| compound | space group | system | experiment | theory | remark | cell volume per atom [Å^3/atom] |
|---|---|---|---|---|---|---|
| Ga<sub>6</sub>P<sub>2</sub>As<sub>3</sub>Sb | P3m1, no. 156 | - | - | optB86b-vdW | - | 23 |
| MgZn<sub>2</sub>O<sub>3</sub> | I-4m2, no. 119 | - | - | DFT-PBEsol | - | 12 |
| Sc<sub>6</sub>Zn<sub>2</sub>CO | Fm-3m, no. 225 | - | - | DFT-PBEsol | - | 17 |
| ordered CsLiS<sub>0.5</sub>Se<sub>0.5</sub> | P4mm, no. 99 | - | - | BLYP | - | 30 |
| Zr2CS | R3m | - | Zr2CS (P63/mmc): volume 15.12 Å³/atom (diffraction) | PET-OMat-S (machine-learned potential) | - | 15 |
| Co<sub>3</sub>Ge | Pm-3m, no. 221 | - | - | DFT (LDA) | doubtful | 10 |
| WMoTaC<sub>3</sub> | P-6, no. 174 | - | - | HISS | - | 10 |
| Cs2HgGeSe4 | I-42m | -2.4% uniaxial strain along [110] | - | PET-OMAD-S (machine-learned potential) | - | 31 |
| CaMgAu<sub>2</sub>Al | I-4m2, no. 119 | - | - | DFT-PBEsol | - | 21 |
| ordered HfSn<sub>0.5</sub>Ge<sub>0.5</sub>O<sub>4</sub> | Cmm2, no. 35 | - | - | DFT-HSE06 | - | 12 |
| ordered Hf<sub>0.5</sub>Ti<sub>0.5</sub>Au | P4mm, no. 99 | (001) biaxial strain, ε = -2.25% | - | r²SCAN+D3(BJ)-ATM | - | 18 |
| hcp Cd | - | - | volume 21.59 Å³/atom (diffraction) | DFT-PBEsol | - | 21 |
| Al<sub>2</sub>SiO<sub>5</sub> | Cmcm, no. 63 | - | Al2SiO5 (P-1): volume 9.19 Å³/atom (diffraction) | MACE-MPA-0+D3(BJ) (machine-learned potential) | - | 9 |
| Ba<sub>2</sub>LuPO<sub>6</sub> | Fm-3m, no. 225 | - | - | DFT-r2SCAN | - | 13 |
| ordered ZnSn<sub>0.5</sub>Ge<sub>0.5</sub>P<sub>2</sub> | I-4, no. 82 | - | - | DFT-r2SCAN | - | 21 |
| Mg<sub>2</sub>PtPd | Cmmm, no. 65 | - | - | TM | - | 15 |